1. Si0.5Ge0.5(100), with OH on each dimer's Si and H on its Ge, on alternate sides of the row, etch step (*Ge)(*GeH)(*Si)Si(OH) + HF(g) → (*Ge)(*Si)SiF(OH) + *GeH2 (HF breaking the Si-Ge dimer bond), at the Si that starts bonded to O at 1.66, Si at 2.36, Ge at 2.40 and Ge at 2.46 Å, whose 2.46 Å bond breaks, 1.22 nm² cell: HSE06-D3(BJ)//r2SCAN+rVV10 (remark: not checked against measurements; one random arrangement of the alloy) binding energy of the reactant to the surface (negative if bound) -0.60 eV, product energy relative to the separated reactants -1.33 eV
2. amorphous phase of InGaZnO4 (270 K/ps quench), O atom (bonded to 1 In, 1 Ga and 1 Zn at 1.86 to 2.09 Å), quenched sample no. 1, free of defects: r2SCAN (remark: such values missed their lab check; a learned potential made the glass) ¹⁷O quadrupole coupling constant (C_Q) 5.34 MHz, η (EFG) 0.18
3. AlZr (space group Cmcm, #63), Zr excess of 0.2 at.%: PBEsol + transition-state theory with r2SCAN vibrations (remark: the same calculation in r2SCAN missed its lab check on diffusion in compounds; a lower path may exist) diffusion activation energy Q in the a direction at 300 °C for net transport of entire formula units (not tracer diffusion) 3.46 eV, log10 of the mass-transport (not tracer) diffusion coefficient of whole formula units in cm²/s at 100 °C along the a axis -47.1, log10 of the mass-transport (not tracer) diffusion coefficient of whole formula units in cm²/s at 300 °C along the a axis -30.7, log10 of the mass-transport (not tracer) diffusion coefficient of whole formula units in cm²/s at 400 °C along the a axis -26.2
4. β-gallia (space group C2/m, #12), Ga interstitial (Ga_{i}), N↑ − N↓ equivalent to 0 μB at q = +3 and 1 μB at q = +2: r2SCAN (remark: one charge is never the lowest (negative U)) generalized coordinate change ΔQ, charge states +3/+2 2.93 amu^½ Å, maximum displacement of any atom between the q = +3 and q = +2 geometries 0.20 Å
5. SiHCH3/TiSi2(021) adsorption system (C49 phase, Si outermost layer, axes ordered a < c < b): r2SCAN+rVV10//rev-vdW-DF2 (remark: the same calculation in rev-vdW-DF2 missed its lab check) E_f [CH4(g)/SiH4(g)/H2(g) reference] -0.57 eV
6. H loss from cyclo[CCHCHCHCH]* to the surface, giving cyclo[CCCHCHCH]* + H*, on Co/Si-terminated CoSi(100): r2SCAN+rVV10//rev-vdW-DF2 (remark: not checked against measurements; the slab's lower magnetic state isn't used) ΔE_rxn (species adsorbed separately) 0.56 eV
7. aqueous conversion of [Zr(C3H3O4)(OH)(H2O)5]²⁺ (dodecahedral, singlet, ligand bound by 2 carboxyl O, protonated at carboxyl O) to [Zr(C3H3O4)(OH)(H2O)5]²⁺ (capped octahedral, singlet, ligand bound by 1 carboxyl O, protonated at carboxyl O), ligand, in any protonation state: malonate: r2SCAN-D4/SMD//B3LYP-D4 with no outer waters (remark: not checked against measurements) change in standard Gibbs free energy at 25 °C 5.7 kJ mol⁻¹
8. an extra Rh atom in amorphous Ta2N, relaxed from the largest voids, mean over sites: r2SCAN (remark: not checked against measurements; a learned potential made the glass) dissolution energy relative to bulk Rh -0.76 eV
9. Rh2Si (space group Pnma, #62), Rh–vacancy pair on the Si sublattice: RPBE (remark: the same calculation in r2SCAN missed its lab check on diffusion in compounds; a lower path may exist) Ea of diffusion along [001], formation energy included, stoichiometric material at 300 °C 5.23 eV
10. N on O's site in amorphous Ga-Zn oxide (Ga:Zn = 2:1), at an O site originally bonded to Ga at 1.82 Å, Ga at 1.84 Å, Zn at 1.95 Å: DD-PBE0 (remark: a learned potential made the glass; not checked against measurements, and a related check on crystals missed; a single hole may be bound too weakly; one site in one model) effective Hubbard correlation energy U of the defect 0.57 eV
11. gas-phase reaction AlCl2(OCH2CF3) → AlCl2 + OCH2CF3: r2SCAN-D4//PBE0-D3(BJ) (remark: not checked against measurements) bond dissociation enthalpy at 298 K 463.2 kJ mol⁻¹
12. gas-phase abstraction pathway from Si2H6 + Br to SiH3SiH2 + HBr: PW6B95-D3(BJ)//ωB97X-D3(BJ) ΔH_rxn at 298 K 6.7 kJ mol⁻¹
13. H-capped silicon (100)-(2×1) surface, one H on each atom of the dimers, reaction pyridine → C5H5N* (in which the surface's Si-Si bond parts), 1.18 nm² surface unit cell: r2SCAN+rVV10 bond distance of the new C-Si bond in the final state 1.99 Å, bond distance of the new N-Si bond in the final state 1.76 Å
14. a single Ru adatom on W(110) with Al in a quarter of its top layer: RPBE (remark: the same calculation in r2SCAN+rVV10 missed its lab check on metal adatoms; the added element's arrangement is assumed) adsorption energy relative to the free atom (negative = bound) -5.870 eV
15. Si(110) with an overlayer of SiO2 (model 2), Si atom (bonded to 1 O at 1.64 Å and 3 Si at 2.31 to 2.33 Å; 2.0 Å into the Si from the interface) in a stack: HSE06 ΔSCF (remark: atoms' shifts narrowly missed their lab check; one small model of the interface; the frozen core made Si's shifts 12% too large in test molecules) EB − ⟨EB⟩ for Si 2p (average taken inside the Si layer) 0.65 eV
16. amorphous ternary oxide containing indium and zinc in a mole ratio of 1 to 2, Zn atom (bonded to 4 O; 3.57 Å from the defect) at an O vacancy holding one H (charge +1; as H on metal; the missing O was bonded to 1 In and 3 Zn; nearest metals Zn at 1.6 Å, Zn at 2.3 Å, In at 2.3 Å, Zn at 2.9 Å and Zn at 3.6 Å): r2SCAN (remark: such values missed their lab check; a learned potential made the glass; includes a lasting rearrangement of the glass) QCC C_Q for Zn-67 24.0 MHz, η (EFG) 0.38
17. H-transfer step from adsorbed CCCHO to the Ru(10-15) surface, CCCHO* → CCCO* + H*: optB88-vdW//rev-vdW-DF2 (remark: not checked against measurements) ΔE_rxn (species adsorbed separately) -0.10 eV
18. N vacancy in TiN(001)/a-ZrO2/TiN(001), at a depth of 4.2 Å into the electrode from interface 1, bonded to 6 Ti, 8.6×10¹³ cm⁻²: r2SCAN (remark: one site in one model) minimum Ti–Ti separation across the vacancy 3.06 Å
19. amorphous In-Ga-Zn oxide (In:Ga:Zn = 10:1:1), O atom (bonded to 3 In and 1 Zn; 3.27 Å from the defect) at an O vacancy holding one H (charge +1; as H on metal; the missing O was bonded to 3 In; nearest metals In at 2.1 Å, In at 2.3 Å, In at 2.4 Å, In at 2.9 Å and Zn at 3.2 Å): r2SCAN (remark: not checked against measurements; a learned potential made the glass; without the cell's charged background, about 0.2 eV higher per unit of positive charge; with the core hole its sign may differ) initial-state O 1s core-level binding energy shift relative to the O average in the defect-free film 0.48 eV, initial-state ΔBE(O 1s) vs. the same atom without the defect 0.16 eV
20. EtNH2 adsorbed on hydroxylated α-Al2O3(0001), with 15.3 bridging OH per nm², intact molecule, surface coverage 0.73 nm^-2: ωB97M-V//r2SCAN+rVV10 (remark: not checked against measurements) adsorption energy E_ads (negative = exothermic) -0.62 eV
21. amorphous indium gallium zinc oxide with an atomic ratio of In:Ga:Zn = 3:1:2, In atom (bonded to 5 O; 2.65 Å from the defect) at interstitial H (charge +1; as a hydroxyl; nearest metals In at 2.6 Å, In at 2.7 Å, Ga at 2.9 Å, In at 3.0 Å and Ga at 3.1 Å): r2SCAN (remark: not checked against measurements; a learned potential made the glass; without the cell's charged background, about 0.2 eV higher per unit of positive charge; with the core hole its sign may differ) initial-state In 1s core-level binding energy shift relative to the In average in the defect-free film 0.07 eV, initial-state ΔBE(In 1s) vs. the same atom without the defect 0.31 eV
22. crystalline TiBr4, molecular crystal, space group Pa-3, 8 formula units per primitive cell: rev-vdW-DF2 (remark: this method missed its lab check on differences between like compounds; probably too high, as the crystal has no thermal expansion or disorder) Δ_subS at 298 K and 1 bar 161 J/(mol K)
23. Ge–Si oxidation by H2O2(aq) in SiGe modeled as the GeH(GeH3)(SiH3)-SiH3 cluster, 3 additional explicit water molecules, 1 M etchant, stepwise oxidation: LC-ωPBE-D3(BJ)/SMD//B3LYP-D4 (remark: this method missed its lab check; ωB97M-V's barriers for Ge and SiGe are far above those from measured etch rates) overall free-energy barrier ΔG‡ (25 °C, largest climb from the reactants or any earlier minimum) 164.2 kJ mol⁻¹, log10(k_Eyring/s⁻¹) per bond at 25 °C with 1 mol/L etchant -16.0
24. polar o-phase (Pca21) HfO2 (101) film with 5 layers of metal ions and vacuum on both sides, bare slab, polar direction along c: r2SCAN+rVV10 (remark: this method missed its lab check; it may have no barrier to the lower form; only metastable) deviation of the cation interplanar spacing d_1,2 from its bulk value (planes indexed from the surface with positive polarization charge) 8.1 %, deviation of the cation interplanar spacing d_2,3 from its bulk value (planes indexed from the surface with positive polarization charge) -8.1 %, deviation of the cation interplanar spacing d_3,4 from its bulk value (planes indexed from the surface with positive polarization charge) 3.2 %, deviation of the cation interplanar spacing d_4,5 from its bulk value (planes indexed from the surface with positive polarization charge) -8.7 %
25. RuCp2 adsorbed on amorphous SiO2 with 4.1 F per nm², intact molecule, surface coverage 0.69 nm^-2: rev-vdW-DF2//r2SCAN+rVV10 (remark: not checked against measurements; one small patch, and a learned potential made the glass; the surface is metastable, as it has a lower form) adsorption energy E_ads (negative = exothermic) -0.51 eV
26. hydroxylated rutile SnO2(110), with 4.7 terminal OH and 4.7 bridging OH per nm², after replacing 7.0 OH per nm² by F, reaction OH(surface) + 1/2 F2(g) → F(surface) + 1/2 O2(g) + 1/2 H2(g), surface unit cell of 1.29 nm²: RPBE//r2SCAN+rVV10 (remark: not checked against measurements; sensitive to the slab's thickness) mean energy change of the reaction on going from zero to this coverage -0.52 eV
27. amorphous indium gallium zinc oxide with an atomic ratio of In:Ga:Zn = 2:2:1, Ga atom (bonded to 4 O at 1.79 to 1.87 Å), quenched sample no. 1, free of defects: r2SCAN with semicore states (remark: such values missed their lab check; a learned potential made the glass) ⁷¹Ga NMR quadrupolar coupling parameter C_Q 16.1 MHz
28. gas-phase reaction CHCCHCCHCHO → CHCCHCCH + HCO: CCSD(T)//PBE0-D3(BJ) (remark: not checked against measurements) enthalpy of reaction at 298 K 292.6 kJ mol⁻¹
29. amorphous Si3N4 with surface densities of 4.3 NH2 and 4.3 NH per nm², reaction N-H* + AsH3 → N-AsH2* + H2, at a gas pressure of 10 Pa, in a 1.16 nm² simulation cell: transition-state theory on rev-vdW-DF2//r2SCAN+rVV10 (remark: this method missed its lab check on sticking probabilities; its edge-sharing tetrahedra may be unusually reactive; one patch of a glass that a learned potential made; the saddle covers only part of the step; the slab has a lower form) log10(net TOF / s⁻¹) at 150 °C, without competing reactions -21.8, log10(net TOF / s⁻¹) at 250 °C, without competing reactions -17.6, log10(net TOF / s⁻¹) at 350 °C, without competing reactions -14.7, log10(net TOF / s⁻¹) at 450 °C, without competing reactions -12.6
30. aqueous half-reaction [Cu(SO3)(H2O)3] + e⁻ ⇌ [Cu(SO3)(H2O)2]⁻ + H2O, ligand, in any protonation state: sulfite: PBE0-D3(BJ)/SMD//B3LYP-D4 with 12 explicit outer waters (remark: the method's mean absolute error on like measurements is 0.19 V) standard reduction potential vs. SHE 0.30 V
31. Heusler AlScCu2: RPBE lattice parameter a 6.2758 Å; vs expt.: a = 6.199 Å
32. initial complex of Nb(CH3)3Cl2 with BH3 on the gas-phase ligand-exchange pathway to NbH(CH3)3Cl + BH2Cl, spin-zero state: r2SCAN-D4//ωB97X-D3(BJ) (remark: not checked against measurements) enthalpy at 298 K with respect to the infinitely separated reactants -141.8 kJ mol⁻¹